Computed values

We ran rev-vdW-DF2 on monoclinic Nb₂MoWSe₈ (space group Pm) and found that its reflectance (589 nm) is 40.53 %, its index of refraction at 589 nm is 4.330, its extinction coefficient at 589 nm is 0.848, its index of refraction at 193 nm is 1.368 and its extinction coefficient at 193 nm is 2.238.

When rhombohedral BaNiTe₂O₈ (space group R3̄) is calculated with r2SCAN, the optical absorption threshold at 10 per micron is 2.722 eV, the reflectance (589 nm) is 15.21 %, the index of refraction at 589 nm is 2.277, the extinction coefficient at 589 nm is 0.054, the index of refraction at 193 nm is 1.887 and the extinction coefficient at 193 nm is 0.586.

When triclinic Ba₂SrCaSe₃S (space group P1) is calculated with PBEsol, the direction-averaged hole mass mh (harmonic mean) is 0.463 m_e and the relative energy vs. Pm ordering is 2.436 meV atom⁻¹.

Measurements on LiBi4Nb3O14 (C2/c) find a band gap of 3.0 eV (UV-visible spectra). When monoclinic LiBi₄Nb₃O₁₄ (space group C2/c) is calculated with HSE06, the calculated smallest direct gap is 4.193 eV and the direction-averaged hole mass mh (harmonic mean) is 1.150 m_e.